[GGA-PBEsol] Zr₂IrNiGe₄ in Pm, under uniaxial strain of -1.5% in the [001] direction: DOS within ~0.2 eV of E_F = 0.358 states/eV per atom, strain energy E_s = 1.619 meV atom⁻¹, applied uniaxial stress (σ > 0 for tension) = -2.049 GPa
[PBE0] C₈H₆S₂ in P2₁/c: calculated band gap = 4.10 eV
[r²SCAN] InGa6P4As3 in R3m: unit-cell edge length a = 3.964 Å, cell length c = 68.10 Å, crystal density = 4.739 g/cc, average nearest-neighbor distance = 2.392 Å
[HSE] BaSrLaNbO₆ in Cm: calculated minimum direct energy gap = 4.886 eV, median energy of optical excitations = 9.799 eV
[r²SCAN] pentaniobium trisilicide (Nb₅Si₃) in I4/mcm, -2.4% biaxial strain parallel to (110): average volume per atom = 15.6 Å^3/atom [expt.: unstrained Nb5Si3 (I4/mcm): volume = 16.03 Å³/atom (diffraction)]
[r²SCAN] CaCo₃CuB in P6/mmm: DOS within ~0.4 eV of E_F = 0.742 states/eV per atom, spin polarisation in the vicinity of the Fermi level = -59.75 %, maximum atom-resolved spin moment = 1.083 μB
[PET-MAD-S 1.6 (machine-learned potential)] MgIr₂Ga₂ in P4/mbm: average volume per atom = 15.0 Å^3/atom
[GGA-PBEsol] Ag6SbNbS8 in P-4m2: average volume per atom = 28.4 Å^3/atom
[r²SCAN] Sm₃S₄ in I4̄3d, with the lattice vectors of La₃S₄: maximum atom-resolved spin moment = 5.148 μB
[HSE12s] Sn4AsP3 in Pm-3m: calculated band gap = 0.00 eV
[GGA-PBEsol] Mg₄SSe₂Te in C222, under uniaxial strain of +1.6% in the [001] direction: m_e* = 0.20 m0
[BLYP] K₄TlInCl₆ in C2/m, +1.5% biaxial strain parallel to (010): calculated band gap = 3.56 eV
[r²SCAN] ScHfZrTi5 in Amm2: E_form = 0.04 eV/atom
[HISS] Co₅Al in P4/mmm, with the lattice vectors of Pt₅Al: total magnetic moment per atom = 1.67 μB per atom
[HSE] SnSTe in F4̄3m, with the lattice vectors of ReSTe: DOS within ~0.4 eV of E_F = 0.224 states/eV per atom
[GGA-PBEsol] theta-tantalum(III) nitride in P6̄m2: DOS within ~0.2 eV of E_F = 0.035 states/eV per atom